First-principles data

rhombohedral Al2 Co2 Cu3 (No. 160), +0.5% biaxial strain in the (0001) plane by GGA-PBEsol → calculated energy band gap 0.00 eV
cubic La1 Pd3 Se4 (No. 223) by optB88-vdW → calculated energy band gap 0.00 eV
tetragonal SrTiO3 (I4/mcm) by LAK → calculated energy band gap 2.47 eV; vs experimental value: band gap 3.25 eV (perovskite, single crystal, 8 K, time-gated photoluminescence)
orthorhombic O6 Si2 Sn1 (No. 21) by LDA+U → calculated energy band gap 3.21 eV